O8 Sn3 Ti1 [Immm, No. 71] | PET-MAD-S 1.6 (machine-learned potential) (remark: without LO-TO splitting) | ω_max(Γ): 769 1/cm
beta-TaNO [P21/c], -1.2% uniaxial strain along [001] | PBE (remark: without LO-TO splitting) | ω_max(Γ): 813 1/cm; vs experiment: unstrained TaNO (P21/c): highest zone-centre phonon 835 cm⁻¹ (powder, Raman at ambient conditions)
Ba2 Br2 O1 [Cmmm, No. 65] | RPBE (remark: without LO-TO splitting) | ω_max(Γ): 337 1/cm
Ge1 Si3 [Pmn2_1, No. 31], -1.5% (010) biaxial strain | SevenNet-l3i5 (machine-learned potential) (remark: without LO-TO splitting) | ω_max(Γ): 457 1/cm; vs experiment: Si0.75Ge0.25 (diamond-type random alloy, Fd-3m): highest zone-centre phonon 502 cm⁻¹ (film, 300 K, Raman scattering)